DFT results

Ba2H3NO6 (P-62m, No. 189) | HSE06 | calculated band gap 4.57 eV
Cl6InSbTl2 (R3, No. 146) | HSE06 | calculated band gap 2.81 eV
m = 5 monophosphate tungsten bronze (O19P2W5) (P21/c, No. 14) | HSE06 | calculated band gap 0.00 eV
BiCuPdS3 (P212121, No. 19) | HSE06 | calculated band gap 1.33 eV
Br3K2Rb (P-3m1, No. 164) | HSE06 | calculated band gap 5.61 eV
barium trisulfide (BaS3) (P-421m, No. 113) | HSE06 | calculated band gap 2.47 eV; vs experiment: BaS3 (P-421m): band gap = 2.51 eV (nanostructure, diffuse reflectance)
CaTiAs2 (R-3m) | HSE06 | calculated band gap 0.00 eV
F6Mg2Ni (P42/mnm, No. 136) | HSE06 | calculated band gap 6.64 eV
C2H8NBr (P21/m, No. 11) | r2SCAN+rVV10 | calculated band gap 5.48 eV
KPuTe3Zn (Cmcm, No. 63) | HSE06 | calculated band gap 1.59 eV
Ca2CeO4 (Pbam, No. 55) | r2SCAN | calculated band gap 2.45 eV
RbTcH2Cl8 (P-1) | r2SCAN+rVV10 | calculated band gap 0.00 eV
Ti2Mo3Si4 (P21/c) | r2SCAN | calculated band gap 0.00 eV
Ca2LaNaSe4 (P2/m, No. 10) | HSE06 | calculated band gap 2.13 eV
AlO13Pb4Sb3 (R3m, No. 160) | HSE06 | calculated band gap 2.21 eV
K3ScPu2O9 (P-3m1) | HSE06 | calculated band gap 2.35 eV
CuLa2MnO6 (C2/m, No. 12) | HSE06 | calculated band gap 2.62 eV
C18H11BF2N2O2 (P21, No. 4) | HSE06 | calculated band gap 2.34 eV
Pt5GaAs (P4/mmm) | HSE06 | calculated band gap 0.00 eV
S4Se2W3 (P-6m2, No. 187) | HSE06 | calculated band gap 1.39 eV
cadmium sulfide (CdS) (P42/mnm, No. 136) | HSE06 | calculated band gap 2.33 eV; vs experiment: CdS (greenockite, P63mc): band gap = 2.4 eV
NaNbTe2 (P63/mmc, No. 194) | HSE06 | calculated band gap 0.87 eV
Cl6Fr2GaNa (Fm-3m, No. 225) | HSE06 | calculated band gap 4.23 eV
La2NiP2Pd (P-6m2, No. 187) | r2SCAN | calculated band gap 0.00 eV
AuTe4V (P2/m, No. 10) | HSE06 | calculated band gap 0.00 eV
C10H18CuN6S2 (P-1, No. 2) | HSE06 | calculated band gap 2.22 eV
C17H15NO4 (P1) | r2SCAN+rVV10 | calculated band gap 2.62 eV
rock-salt strontium selenide (Fm-3m, No. 225) | GW (G0W0@r2SCAN) | calculated band gap 4.01 eV; vs experiment: band gap = 3.81 eV (NaCl type, single crystal, 2 K, indirect, X conduction band to Gamma valence band)
CuInRh2 (Fm-3m, No. 225) | HSE06 | calculated band gap 0.00 eV
AlS4Y5 (I4/m, No. 87) | r2SCAN | calculated band gap 0.00 eV
Co2Lu2Pb (Cmmm, No. 65) | HSE06 | calculated band gap 0.00 eV
Rb2YbI4 (I4/mmm) | HSE06 | calculated band gap 3.12 eV